DFT results

We ran HSE06 on CoNaO<sub>2</sub> (P4/nmm) (remark: not the ground state) and found that its volume is 12.7 A^3/atom.

We ran HSE06 on Ga<sub>5</sub>RuY (P4/mmm) and found that its volume is 18.1 A^3/atom.

When MoIrGeSi (P4mm) is calculated with r²SCAN, the volume is 14.0 A^3/atom.

When ZnSiO3 (C2/c) is measured, the volume is 11.05 Å³/atom (diffraction). When ZnSiO3 (R-3c) is calculated with PBEsol, the volume is 10.6 A^3/atom.

We ran vdW-DF-cx on IMgO<sub>6</sub>Tl (P312) and found that its volume is 12.7 A^3/atom.

We ran PET-OMat-S (machine-learned potential) on LiO<sub>2</sub>V (R-3m) (remark: doubtful: it relaxed to a cell whose proportions differ from the given one's by over 8%) and found that its volume is 9.5 A^3/atom.

In experiments on InSb (F-43m), the volume is 34.12 Å³/atom (diffraction). When InSb (P2<sub>1</sub>/m) is calculated with PET-OMat-S (machine-learned potential), the volume is 28.5 A^3/atom.

We ran PBEsol on AgCdY<sub>2</sub> (P4/mmm) (under biaxial strain of -2.4% in the (001) plane) and found that its volume is 23.8 A^3/atom.

We ran LDA on ordered Sn<sub>0.5</sub>Ge<sub>0.5</sub>O (P4/nmm) and found that its volume is 14.8 A^3/atom.

In experiments on GeTe (Fm-3m), the volume is 27.16 Å³/atom (diffraction). We ran PBEsol on alpha-GeTe (R3m) and found that its volume is 26.2 A^3/atom.

We ran SevenNet-l3i5+D3(BJ) (machine-learned potential) on BiCu<sub>2</sub>O<sub>4</sub>Y (P-3m1) ((1,1) superlattice) and found that its volume is 16.2 A^3/atom.

When MgSe (I-4m2) is calculated with PBEsol, the volume is 26.2 A^3/atom.

When Rb2SeBr4I2 (C2/m) is calculated with optB88-vdW, the volume is 36.0 A^3/atom.

When unstrained NaO3 (Imm2) is measured, the volume is 13.33 Å³/atom (diffraction). When NaO<sub>3</sub> (P2<sub>1</sub>) (under uniaxial strain of +0.5% in the [001] direction) is calculated with PET-OMat-S (machine-learned potential), the volume is 14.1 A^3/atom.

When AuIn<sub>5</sub>Y (P4/mmm) is calculated with r²SCAN, the volume is 24.4 A^3/atom.

Measurements on unstrained Ru (P63/mmc) find a volume of 13.57 Å³/atom (diffraction). We ran GFN1-xTB (tight binding) on hcp Ru (P63/mmc) (-2% uniaxial strain along [1-100]) and found that its volume is 13.9 A^3/atom.

When InO (I4/mmm) is calculated with PET-OMAD-S (machine-learned potential), the volume is 18.2 A^3/atom.

Experimentally, ZrRh3 (Pm-3m) has a volume of 15.06 Å³/atom (diffraction). When L12 ZrRh3 (Pm-3m) is calculated with LDA, the volume is 14.6 A^3/atom.

Experiment gives unstrained Ir3Ti (Pm-3m) a volume of 14.21 Å³/atom (diffraction). We ran HSE06 on Cu3Au-type Ir<sub>3</sub>Ti (under biaxial strain of -1% in the (111) plane) and found that its volume is 13.9 A^3/atom.

Experiment gives AgAsCa (P-62m) a volume of 21.32 Å³/atom (diffraction). We ran PET-OMat-S (machine-learned potential) on AgAsCa (F-43m) and found that its volume is 23.9 A^3/atom.

Experiment gives AgSe2Tl (P-31m) a volume of 28.01 Å³/atom (diffraction). When chalcopyrite AgSe<sub>2</sub>Tl (I-42d) is calculated with r²SCAN+SOC, the volume is 29.1 A^3/atom.

When Au3Cu2Sn (R32) is calculated with optB86b-vdW, the volume is 18.3 A^3/atom.

When BiGeTe<sub>2</sub> (R-3m) is calculated with optB86b-vdW, the volume is 29.7 A^3/atom.

As measured, unstrained MgMoO4 (C2/m) has a volume of 13.23 Å³/atom (293 K, diffraction). When wolframite-type MgMoO<sub>4</sub> (P2/c) (under biaxial strain of -3.6% in the (001) plane) is calculated with PBEsol, the volume is 10.4 A^3/atom.

We ran PBEsol on ordered Rb<sub>0.5</sub>K<sub>2.5</sub>P (P3m1) (under biaxial strain of +1.5% in the (0001) plane) and found that its volume is 35.9 A^3/atom.

When ordered Y<sub>3</sub>Al<sub>0.5</sub>Ga<sub>0.5</sub>C (Fm-3m) is calculated with HSE06, the volume is 23.1 A^3/atom.

When ordered Sn<sub>0.25</sub>Ge<sub>0.25</sub>Si<sub>0.5</sub>O<sub>2</sub> (Cmm2) is calculated with r²SCAN, the volume is 9.2 A^3/atom.

When AgAu<sub>2</sub>S<sub>4</sub>TiTl (P-42m) is calculated with PBEsol, the volume is 24.1 A^3/atom.

When SrCu2Sn2 (C2/m) (+2% uniaxial strain along [001]) is calculated with BLYP, the volume is 24.8 A^3/atom.

Experiment gives Ag2BaSn2 (I4/mmm) a volume of 26.26 Å³/atom (diffraction). When Ag<sub>2</sub>BaSn<sub>2</sub> (I4/mmm) is calculated with PBEsol, the volume is 26.0 A^3/atom.

When AgAlSe<sub>3</sub>Zn (P1) is calculated with HSE06, the volume is 24.3 A^3/atom.

When AlGa2PAs2 (I-4m2) is calculated with PBEsol, the volume is 21.8 A^3/atom.